Computed values

Within r2SCAN+rVV10, Sc<sub>3</sub>AlO<sub>6</sub> (R-3, rhombohedral) is found to have a volume of 10.9 Å3/atom.
Within vdW-DF3-opt2, 1T-zirconium diselenide is found to have a volume of 24.9 Å3/atom.
HfCoGe<sub>2</sub> (P4/nmm, tetragonal) was studied in r²SCAN, where its volume equals 15.8 Å3/atom.
Within r²SCAN, HfTaRe2 (Fm-3m) is found to have a volume of 16.7 Å3/atom.
Within r2SCAN+rVV10, Hf3TlC (Pm-3m) is found to have a volume of 18.1 Å3/atom.
Within r²SCAN, ZrPt<sub>8</sub> (I4/mmm, tetragonal) is found to have a volume of 15.7 Å3/atom.
Within r2SCAN+rVV10, Sr<sub>2</sub>As (R-3m, rhombohedral) is found to have a volume of 42.6 Å3/atom.
Within r²SCAN, Mn<sub>3</sub>Ga<sub>2</sub>Al<sub>2</sub> (I4/mmm, tetragonal) is found to have a volume of 14.3 Å3/atom.
SF6 (C2/m) was studied in r2SCAN+rVV10, where its volume equals 11.7 Å3/atom. Experiment gives it a volume of 12.64 Å³/atom (diffraction).
Within r²SCAN, LaBiO<sub>4</sub> (C2/c, monoclinic) is found to have a volume of 14.9 Å3/atom.
InZr<sub>3</sub>N<sub>2</sub> (P6<sub>3</sub>/mmc, hexagonal) was studied in r²SCAN, where its volume equals 15.6 Å3/atom.
Sc8As4S3 (C2/m) was studied in r²SCAN, where its volume equals 20.1 Å3/atom.